formula; space group; functional; result; lab value
hexagonal AlMn2TiC2; P63/mmc; r2SCAN meta-GGA; "electrons per atom (filled shells, C 2p) 3.3; band centre from the Fermi level (filled shells, C 2p) -4.55 eV"; -
Bi2PdO4; I4cm; r2SCAN meta-GGA; volume 16.5 Å³/atom; volume = 15.69 Å³/atom (diffraction)
monoclinic MoUSr2O6; P21/c; r²SCAN+U; energy of formation -3.13 eV/atom; -
CuScSnS3; Cmc21; r2SCAN meta-GGA; "electron density of states mass 2.0 m_e; effective density of conduction states at 300 K 6.9e+19 per cm³; distance to the next conduction band 0.00 eV; hole mass 1.6 m_e; hole density of states mass 2.4 m_e; effective density of valence states at 300 K 9.3e+19 per cm³"; -